compound  space group  theory  volume per atom [Å^3/atom]  expt.
tetragonal AgCuZnGeTe<sub>4</sub>  I-4  r²SCAN+rVV10  28  -
Ga2S3  R-3c  HSE06  18  Ga2S3 (Cc): volume = 21.34 Å³/atom (294 K, diffraction)
ZrVGe  I4/mmm  r2SCAN  17  -
orthorhombic LiNb<sub>2</sub>O<sub>5</sub>  Cmcm  r2SCAN  13  -
beta-divanadium nitride  P-31m  r2SCAN  10  -
monoclinic SrIrO<sub>4</sub>  C2/c  r2SCAN  15  -
orthorhombic La<sub>3</sub>SiSb  Pnma  r²SCAN+rVV10  32  -
YPt3Ge  P4mm  r2SCAN  19  -